First-principles data

NiW3 [#123]
functional: DFT (r2SCAN)
remark: the magnetic order is undecided
net moment: 0.0 μB per atom

AlGe4 [#51]
functional: DFT (r2SCAN)
energy of formation: 0.0 eV per atom

AgMoPO4F2 [#14]
functional: r2SCAN+rVV10
remark: the magnetic order is undecided
largest atomic moment: 1.02 μB
magnetisation: 0.00 T
lead of parallel spins over the best other order: 0.0 meV per magnetic atom

rock salt SrTe (100) surface
functional: DFT (r2SCAN)
surface energy: 0.3 J/m²

CrNaTe2 [#164]
functional: DFT (r2SCAN)
shear modulus: 25 GPa
Young's modulus: 61 GPa

Li7Nb2O9 [P-1], start: HSE06
functional: G0W0 from HSE06
band gap by G0W0 from HSE06: 4.14 eV
least direct gap within one spin by G0W0 from HSE06: 4.15 eV
splitting of the conduction edge between the spins by G0W0 from HSE06: 2.55 eV
splitting of the valence edge between the spins by G0W0 from HSE06: 0.06 eV

W3TiSi2 [#43]
functional: DFT (r2SCAN)
net moment: 0.0 μB per atom

CoAg2Ge2Te5 [#7]
functional: r2SCAN+rVV10
remark: the magnetic order is undecided
largest atomic moment: 1.18 μB
magnetisation: 0.05 T
size of the spin polarisation at Fermi level: 50 %
lead of parallel spins over the best other order: 0.0 meV per magnetic atom

LiGeSe [#164]
functional: DFT-PBEsol
volume: 22 Å³ per atom

GdBrCl [#186]
functional: r2SCAN+rVV10
shear modulus: 14 GPa
Young's modulus: 36 GPa

IrOsTa [#65]
functional: DFT (r2SCAN)
shear modulus: 162 GPa
Young's modulus: 418 GPa

Tl2Cd3Te4 [P-4m2]
functional: r2SCAN+rVV10
density: 6.77 g/cm³
energy above competing phases: 36 meV/atom
cohesive energy: 2.50 eV/atom

TiTa2Co9 [P-3m1], (10-11) surface
functional: DFT (r2SCAN)
surface energy: 2.8 J/m²

Mo2Te3 [C2/c]
functional: r2SCAN+rVV10
calculated band gap: 0.0 eV

Ni9N [#150]
functional: DFT (r2SCAN)
energy of formation: 0.0 eV per atom

CrAlScFeTe6 [#163]
functional: r2SCAN+rVV10
net moment: 0.0 μB per atom

NdNiO2 [P4/mmm], along: 0 0 1
functional: DFT (r2SCAN)
ideal tensile strength along c: 38.1 GPa
tensile strain at the peak stress: 28 %

MoCrGaTe4 [#129]
functional: r2SCAN+rVV10
calculated band gap: 0.0 eV

FeLi2O3 [#12]
functional: r2SCANh
largest atomic moment: 3.11 μB
magnetisation: 0.00 T
lead of parallel spins over the best other order: -70 meV per magnetic atom

cubic perovskite ZrBaO3
functional: hybrid DFT (HSE06)
calculated band gap: 4.7 eV
experiment: band gap = 5.0 eV (perovskite, powder, optical spectroscopy)

Rb4Ho4TcGe [P21/m]
functional: DFT (r2SCAN)
density: 3.98 g/cm³
energy above competing phases: 82 meV/atom
states at Fermi level: 0.65 per eV per atom

Al2Os4WTa [#123]
functional: DFT (r2SCAN)
net moment: 0.0 μB per atom

MnGe [P63/mmc]
functional: DFT (r2SCAN)
density: 6.51 g/cm³
energy above competing phases: 30 meV/atom
cohesive energy: 3.68 eV/atom
states at Fermi level: 0.27 per eV per atom

V4Ti6Sr9KN20 [#1]
functional: DFT (r2SCAN)
volume: 14 Å³ per atom

SnCu3 (001) surface [#63]
functional: DFT (r2SCAN)
work function: 4.7 eV

PdMgTe [#216]
functional: r2SCAN+rVV10
energy of formation: -0.7 eV per atom

ZrTi3Mn8 [P3m1]
functional: DFT-PBEsol
shear modulus: 59 GPa
Young's modulus: 162 GPa

NbAl2MnLi3O7 [#156]
functional: r2SCAN+U
largest atomic moment: 3.73 μB
magnetisation: 0.00 T
lead of parallel spins over the best other order: -386 meV per magnetic atom

MoN2 [P63/mmc]
functional: DFT (r2SCAN)
calculated least direct gap: 1.31 eV

Os3CuO8 [#65]
functional: r2SCAN+U
density: 9.91 g/cm³
states at Fermi level: 0.334 per eV per atom

GaSe [#45]
functional: r2SCAN+rVV10
net moment: 0.0 μB per atom

BaCuZnF7 [P21/c]
functional: DFT (r2SCAN)
energy of formation: -2.8 eV per atom